DFT results

At the PBEsol level, B2 AlRu shows a volume per atom of 13.2 Å³/atom. As measured, it has a volume of 13.39 Å³/atom (diffraction).
At the PBE level, TaCoCu (Cmcm) (+3% shear strain between [001] and [010]) shows a DOS within ~0.4 eV of E_F of 1.150 states/eV per atom, a spin polarisation in the vicinity of the Fermi level of -3.16 % and a largest local magnetic moment (spin contribution) of 0.973 Bohr magnetons.
According to PBE, FeTi2P2Cl2 (Cm) (remark: doubtful) has a formation energy from the elements of -0.83 eV/atom.
According to LDA, MoW3S8 (Imm2) (-3% (010) biaxial strain, out-of-plane dimension fixed) has a hole conductivity effective mass (directional harmonic mean) of 0.716 m_0, a ΔE vs. the undeformed cell of 32.86 meV/atom and a direction-averaged in-plane stress σ_ip (positive for tension) of -11.10 GPa.
According to PBE, SnSi3 (Pmn21) (remark: doubtful: the gap is so narrow that the bands may be inverted) has an electron effective mass of 0.30 m_0.
According to PBE+D3(BJ), NiPS3 (C2/m) (+1% biaxial strain in the (001) plane) has a longest Ni bond length in the first coordination shell of 2.421 Å and a relative change in the (001) interplanar spacing of -0.434 %.
At the PET-OMat-S (machine-learned potential) level, a 2D form of NbTeSe shows a mean 2D Young's modulus of 38.56 N/m.
At the PBE+D2 level, Ga4Sb3As (P3m1) shows a DOS within ~0.2 eV of E_F of 0.036 states/eV per atom.
According to PBEsol, Nd2NiO4 (I4/mmm) (+1% biaxial strain in the (110) plane) has a volume per atom of 12.6 Å³/atom. When unstrained Nd2NiO4 (I4/mmm) is measured, the volume is 12.96 Å³/atom (diffraction).
At the PBEsol level, MgZnHg6SeSTe6 (R3m) ((0001) in-plane biaxial strain of +0.75%) shows a relative change in the (0001) interplanar spacing of -0.607 %.
At the PBEsol level, NiAs-type MoN (P63/mmc) shows an a-axis length of 2.833 Å, a lattice constant c of 5.640 Å, a mass per unit volume of 9.317 g/cm³, an avg. NN distance r_NN of 2.159 Å, a shortest Mo nearest-neighbour distance of 2.159 Å and a longest Mo bond length in the first coordination shell of 2.159 Å. Experimentally, MoN (hexagonal) has a density of 9.18 g/cm³ (theoretical density).
According to r2SCAN, Ge5SiN8 (R-3m) (under uniaxial strain of -2.4% in the [1-100] direction) has a calculated bandgap energy of 2.48 eV.